Calculated properties

* H2MnFeO4 [Pmc2_1, #26]: DFT (PBEsol) atomic volume 8.0 A^3/atom
* YSc2Al2N5 [R3m, #160], -1% biaxial strain in the (0001) plane: DFT (PBEsol) atomic volume 10.5 A^3/atom
* B2 NiAl [Pm-3m]: DFT (PBEsol) atomic volume 11.7 A^3/atom; vs experiment: volume = 11.96 Å³/atom (diffraction)
* PbCd2S3 [Cmmm, #65]: AM05 atomic volume 24.6 A^3/atom
* ScLaBiFeO6 [R3, #146], +0.75% uniaxial strain along [0001]: r2SCAN meta-GGA (remark: not the ground state) atomic volume 13.0 A^3/atom
* Pt2Pd2GeSi [Cm, #8], -2.4% uniaxial strain along [010]: PET-MAD-S 1.6 (machine-learned potential) atomic volume 15.8 A^3/atom
* SnMgO2 [P2_1/m, #11], -0.5% biaxial strain in the (001) plane: PET-OMAD-S (machine-learned potential) atomic volume 15.9 A^3/atom
* MnCo2 [P-3m1, #164], at 7.5 GPa: DFT-LDA atomic volume 9.5 A^3/atom